{"formula": "LaCoGe", "sg": "P4/nmm", "xc": "DFT-r2SCAN", "atomic volume [A^3/atom]": 21.0, "experiment": "volume = 20.60 Å³/atom (diffraction)"}